Computed values

strained cells' levels (r²SCAN, without spin-orbit coupling) predicts that AlZn₂CuTe₄ (I-42m) has an electrons' deformation potential of 6.7 eV.
Eliashberg theory (on r²SCAN's linear response, with PBEsol's spin-orbit correction) gives TiHf₂N (Immm) a Sommerfeld coefficient γ in r2SCAN, with any correction for spin-orbit coupling of 5.69 mJ/(mol K²), a superconducting temperature by anisotropic Eliashberg theory in r2SCAN, with any correction for spin-orbit coupling of 0.0 K, an electron-phonon coupling λ of 0.32, a superconducting temperature by isotropic Eliashberg theory of 0.0 K, a product of λ and the phonons' mean square energy in r2SCAN, with any correction for spin-orbit coupling of 271 meV² and a logarithmic mean energy of the phonons that couple in r2SCAN, with any correction for spin-orbit coupling of 19.3 meV.
r²SCANh predicts that kesterite ZnAg₂GeS₄ (I-4) has a computed least direct gap of 2.16 eV, a computed band gap with spin-orbit coupling of 2.15 eV, a density of 4.66 g/cm³ and an energy above competing phases of -20 meV/atom. As measured, ZnAg2GeS4 (tetragonal) has a density of 4.6799 g/cm³ (calculated from X-ray cell). As measured, ZnAg2GeS4 (tetragonal, I-42m) has a band gap of 2.5 eV.
Boltzmann equation in the hybrid HSE06 predicts that strontium samarium oxide (Fd-3m) (temperature: 600) has a mean lattice thermal conductivity at 600 K by the Boltzmann equation in HSE06 of 5.59 W/(m K), a lattice thermal conductivity in its worst direction at 600 K by the Boltzmann equation in HSE06 of 5.59 W/(m K), a ratio of the best direction's lattice thermal conductivity to the worst's at 600 K by the Boltzmann equation in HSE06 of 1.00, a mean width of the phonons, as a share of their frequency, at 600 K by the Boltzmann equation in HSE06 of 4.97 % and a share of the lattice thermal conductivity that is tunnelling between modes at 600 K by the Boltzmann equation in HSE06 of 8.59 %.
r²SCAN gives MnCd₃Te₄ (Pmm2) a largest atomic moment of 4.40 μB, a magnetisation of 0.00 T and a lead of parallel spins over the best other order of -25 meV per magnetic atom.
DD-r²SCANH with spin-orbit coupling predicts that In₅AgS₈ (F-43m) has a computed band gap of 1.3 eV. In experiments on In5AgS8 (alloy, Fd-3m), the band gap is 1.79 eV (300 K, optical absorption edge).
r²SCAN+U+rVV10 gives Li5Cu2Fe5O12 (Imm2) a computed band gap of 1.4 eV.
r²SCAN predicts that a (10-12)-oriented surface of Pb₃Sc₅ (P6₃/mcm) has a work function of 3.9 eV.